DFT results

DFT-r2SCAN gives Ir5Fe [P4/mmm] a max. atomic moment of 3.02 Bohr magnetons, a saturation magnetisation μ_0M_s of 0.00 T, a Fermi-level spin polarization magnitude of 0.0 % and a ferromagnetic stabilization energy relative to the lowest competing magnetic order of -115 meV per magnetic atom.
DFT-r2SCAN gives sodium hydroxide (NaOH) [P2_1/c] a high-frequency dielectric constant of 2.30.
r2SCAN+rVV10 predicts that Ag2GeS3 [Cmc2_1] has a density ρ of 4.85 g/cc, a formation energy with respect to competing phases of 7 meV/atom and a crystal binding energy relative to isolated atoms of 3.55 eV per atom. Experimentally, Ag2GeS3 (Cmc21) has a density of 4.828 g/cm³ (orthorhombic, calculated from lattice parameters, X-ray).
DFT-r2SCAN predicts that GaY2TlS4 [R-3m] has a density ρ of 4.80 g/cc, a formation energy with respect to competing phases of 88 meV/atom and a crystal binding energy relative to isolated atoms of 4.75 eV per atom.
DFT-HSE06 predicts that Nb2Ti4O13 [C2/c] has a calculated direct gap Eg^dir of 3.66 eV.
r2SCAN+rVV10 gives AlCuLi2 [F-43m] a density ρ of 3.21 g/cc, a formation energy with respect to competing phases of 14 meV/atom, a crystal binding energy relative to isolated atoms of 2.93 eV per atom and a total density of states (TDOS) at EF of 0.31 per eV per atom.
DFT-r2SCAN predicts that AuTi5N4 [R-3m] has a V/N of 11 A^3/atom.
DFT-r2SCAN predicts that RhCoMgO4 [Imma] has a calculated band gap Eg of 1.2 eV.
r2SCAN+rVV10 predicts that cesium tin chloride (CsSnCl3) [R3c] has a V/N of 34 A^3/atom. In experiments on CsSnCl3 (Pm-3m), the volume is 33.35 Å³/atom (diffraction).
r2SCAN+rVV10 predicts that Al2CaTe4 [R-3m] has a density ρ of 4.37 g/cc and a crystal binding energy relative to isolated atoms of 3.67 eV per atom.
DFT-r2SCAN predicts that potassium aluminum sulfate (KAl(SO4)2) [P-3] has a V/N of 13 A^3/atom. When KAl(SO4)2 (P321) is measured, the volume is 12.72 Å³/atom (diffraction).
DFT-r2SCAN predicts that RbB2F7 [C2] has a density ρ of 2.50 g/cc, a formation energy with respect to competing phases of 13 meV/atom and a crystal binding energy relative to isolated atoms of 5.07 eV per atom.
DFT-r2SCAN predicts that LiSrLaSe3 [Imm2] has a high-frequency dielectric constant of 5.45.
BSE on r2SCAN predicts that H2OF3 [P2] has a X-ray linear dichroism (XLD) at the oxygen K edge of 13.334 Mb and an E_CBM − E_peak for the first O K-edge XANES peak (BSE) of 6.2 eV.
optB86b-vdW predicts that CaLiSb [Pnma] has a V/N of 24 A^3/atom.
r2SCAN+D4 predicts that tetragonal bismuth oxychloride [P4/nmm] (remark: without LO-TO splitting) has a top zone-centre optical mode of 487 cm-1.
DFT-HSE06 gives MgAs2O6 [P-31m] a calculated direct gap Eg^dir of 5.42 eV.
r2SCANh gives ZrK2As2O6 [R-3m] a calculated band gap Eg of 4.1 eV.
an independent-particle absorption spectrum (r2SCAN+rVV10, shifted to HSE06's gap) gives Cs2SBr4 [P4/mmm] a refractive-index anisotropy at 589 nm of 0.599, an index of refraction at 589 nm of 2.05 and a calculated absorption onset offset E_onset − Eg of 0.93 eV.
DFT-PBE gives Ba3NTe [P6_3/mmc] a V/N of 33 A^3/atom.
DFT-r2SCAN predicts that Al7Cu4Ru [R-3m] has a magnetization M of 0.0 μ_B/atom.
DFT-r2SCAN gives Na4UO5 [I4/m] a density ρ of 5.24 g/cc, a formation energy with respect to competing phases of -64 meV/atom and a crystal binding energy relative to isolated atoms of 4.93 eV per atom.
DFT-r2SCAN gives Pt2PdMg2Na [P4/mmm] an enthalpy of formation of -0.6 eV per atom.
derived from G0W0@r2SCAN predicts that chalcopyrite ZnSnAs2 [I-42d] (start: r²SCAN) has a calculated abs(Eg(G0W0) − 0.8 eV) of 0.19 eV.